Calculated properties

Within GGA-PBEsol, YSc [P-6m2, hexagonal] (+1.2% biaxial strain in the (0001) plane) is found to have a lattice parameter a of 3.487 Å, a c lattice constant of 5.291 Å, a mass density of 3.989 g/cc, an average nearest-neighbor distance of 3.324 Å, a shortest Y–neighbor distance in the first coordination shell of 3.324 Å and a largest Y–ligand distance in the first coordination shell of 3.487 Å. Within GGA-PBEsol, Ca$_2$HgSb [Fm-3m, cubic] is found to have a lattice parameter a of 7.553 Å, a mass density of 6.204 g/cc, an average nearest-neighbor distance of 3.271 Å, a shortest Ca–neighbor distance in the first coordination shell of 3.271 Å and a largest Ca–ligand distance in the first coordination shell of 3.271 Å. Eu2Cu3Si5 [Ibam] was studied in PBE+U, where its lattice parameter a equals 10.11 Å, its lattice parameter b equals 11.67 Å and its c lattice constant equals 5.850 Å. Within GGA-PBE, CuSbOS [R3m, rhombohedral] is found to have a lattice parameter a of 3.903 Å, a c lattice constant of 16.12 Å, a mass density of 5.467 g/cc, an average nearest-neighbor distance of 2.269 Å, a shortest S–neighbor distance in the first coordination shell of 2.283 Å and a largest S–ligand distance in the first coordination shell of 2.484 Å. Within GGA-PBEsol, MnB$_2$ [P6/mmm, hexagonal] is found to have a lattice parameter a of 2.987 Å, a c lattice constant of 2.881 Å, a mass density of 5.710 g/cc and an average nearest-neighbor distance of 1.899 Å. In the lab, MnB2 (P6/mmm) shows a = 3.009, c = 3.037 Å (hexagonal) and a density of 5.37 g/cm³ (X-ray density). Pr4Cr3C6 [R-3m] was studied in GGA-PBE, where its lattice parameter a equals 5.522 Å and its c lattice constant equals 22.82 Å. Ag$_5$CuSn$_2$ [Pmm2, orthorhombic] was studied in GGA-PBEsol, where its lattice parameter a equals 4.712 Å, its lattice parameter b equals 5.822 Å, its c lattice constant equals 5.099 Å, its mass density equals 9.974 g/cc and its average nearest-neighbor distance equals 2.865 Å. KAsO$_2$ [Pbcm, orthorhombic] (-1% biaxial strain in the (100) plane) was studied in GGA-PBEsol, where its lattice parameter a equals 7.192 Å, its lattice parameter b equals 7.314 Å, its c lattice constant equals 5.363 Å, its mass density equals 3.438 g/cc, its average nearest-neighbor distance equals 1.971 Å and its shortest As–neighbor distance in the first coordination shell equals 1.711 Å. Measurements on KAsO2 (Pbcm) find a = 7.151, b = 7.48, c = 5.392 Å (diffraction, on the paper's own axes). Within GGA-PBE, EuAl$_4$ [I4/mmm, tetragonal] is found to have a lattice parameter a of 4.334 Å, a c lattice constant of 11.22 Å, a mass density of 4.097 g/cc and an average nearest-neighbor distance of 2.743 Å. Experimentally, EuAl4 (I4/mmm) has a = 4.411, c = 11.204 Å (single crystal, 188 K, single-crystal X-ray diffraction) and a density of 3.997 g/cm³ (X-ray density). ordered FeS$_{0.5}$Se$_{0.5}$ [P2$_1$/m, monoclinic] was studied in GGA-PBE, where its lattice parameter a equals 6.046 Å, its lattice parameter b equals 3.291 Å, its c lattice constant equals 6.575 Å, its mass density equals 6.011 g/cc, its average nearest-neighbor distance equals 2.329 Å and its conventional unit-cell parameter β equals 109.9 °. Within r²SCAN, Pt$_2$Pd$_2$GeSi$_3$ [Pm, monoclinic] (+3% uniaxial strain along [001]) is found to have a lattice parameter a of 5.611 Å, a lattice parameter b of 3.514 Å, a c lattice constant of 12.52 Å, a mass density of 10.22 g/cc, an average nearest-neighbor distance of 2.448 Å and a shortest Pt–neighbor distance in the first coordination shell of 2.417 Å. MnCoNi [P3m1, trigonal] (-3% biaxial strain in the (0001) plane) was studied in GGA-PBEsol, where its lattice parameter a equals 2.357 Å, its c lattice constant equals 6.062 Å, its mass density equals 9.821 g/cc, its average nearest-neighbor distance equals 2.357 Å, its shortest Co–neighbor distance in the first coordination shell equals 2.357 Å and its largest Co–ligand distance in the first coordination shell equals 2.478 Å. Within PBE+D3(BJ), In$_2$GaSe$_2$S [Cm, monoclinic] (+0.8% biaxial strain in the (100) plane) is found to have a lattice parameter a of 19.71 Å, a lattice parameter b of 3.915 Å, a c lattice constant of 9.394 Å, a mass density of 5.021 g/cc, an average nearest-neighbor distance of 2.530 Å and a shortest In–neighbor distance in the first coordination shell of 2.543 Å. Within GGA-PBE, beta-quartz GeO$_2$ [P6$_2$22, hexagonal] is found to have a lattice parameter a of 5.426 Å, a c lattice constant of 5.941 Å, a mass density of 3.441 g/cc and an average nearest-neighbor distance of 1.750 Å. In experiments on GeO2 (phase not stated), the density is 4.28 g/cm³. ZrTiAs2 [P-6m2] (P-6m2 order with 27% unlike pairs) was studied in GGA-PBEsol, where its lattice parameter a equals 3.699 Å, its c lattice constant equals 12.39 Å, its mass density equals 6.538 g/cc and its average nearest-neighbor distance equals 2.593 Å. MgGeAs$_2$ [I-42d, tetragonal] was studied in r²SCAN, where its lattice parameter a equals 5.957 Å, its c lattice constant equals 11.11 Å, its mass density equals 4.158 g/cc and its average nearest-neighbor distance equals 2.482 Å. Within GGA-PBEsol, BaNi$_2$AsSb [I4mm, tetragonal] (+1.5% uniaxial strain along [001]) is found to have a lattice parameter a of 4.249 Å, a c lattice constant of 11.66 Å, a mass density of 7.121 g/cc, an average nearest-neighbor distance of 2.594 Å, a shortest Ni–neighbor distance in the first coordination shell of 2.342 Å and a largest Ni–ligand distance in the first coordination shell of 2.498 Å. Within r2SCAN+D3(BJ), HgF [I4/mmm, tetragonal] is found to have a lattice parameter a of 3.609 Å, a c lattice constant of 11.07 Å, a mass density of 10.11 g/cc and an average nearest-neighbor distance of 2.178 Å. Experiment gives it a = 3.673, c = 10.884 Å and a density of 8.73 g/cm³ (given as specific gravity). Within GGA-PBEsol, Ge$_2$Si [C2/m, monoclinic] (+0.5% biaxial strain in the (010) plane) is found to have a lattice parameter a of 17.32 Å, a lattice parameter b of 3.952 Å, a c lattice constant of 7.962 Å, a mass density of 4.341 g/cc, an average nearest-neighbor distance of 2.408 Å and a shortest Si–neighbor distance in the first coordination shell of 2.365 Å. RhCo [P-6m2, hexagonal] was studied in GGA-PBEsol, where its lattice parameter a equals 2.619 Å, its c lattice constant equals 4.132 Å, its mass density equals 10.95 g/cc and its average nearest-neighbor distance equals 2.560 Å. ScVGe$_2$O$_7$ [Cmme, orthorhombic] was studied in PBE+U, where its lattice parameter a equals 7.584 Å, its lattice parameter b equals 13.21 Å and its c lattice constant equals 4.778 Å. Mn$_2$IrCo [C2/m, monoclinic] (at 7.5 GPa) was studied in GGA-PBEsol (remark: not the ground state), where its lattice parameter a equals 8.276 Å, its lattice parameter b equals 2.542 Å, its c lattice constant equals 4.289 Å, its mass density equals 13.51 g/cc, its shortest Ir–neighbor distance in the first coordination shell equals 2.493 Å and its largest Ir–ligand distance in the first coordination shell equals 2.542 Å. Within PBE+U, Na$_3$BiCr$_2$O$_6$ [C2/m, monoclinic] is found to have a lattice parameter a of 5.567 Å, a lattice parameter b of 9.657 Å, a c lattice constant of 5.829 Å and a conventional unit-cell parameter β of 108.7 °. ScTiN$_2$ [P3m1, trigonal] was studied in GGA-PBEsol, where its lattice parameter a equals 3.055 Å, its c lattice constant equals 15.00 Å, its mass density equals 4.965 g/cc and its average nearest-neighbor distance equals 2.146 Å.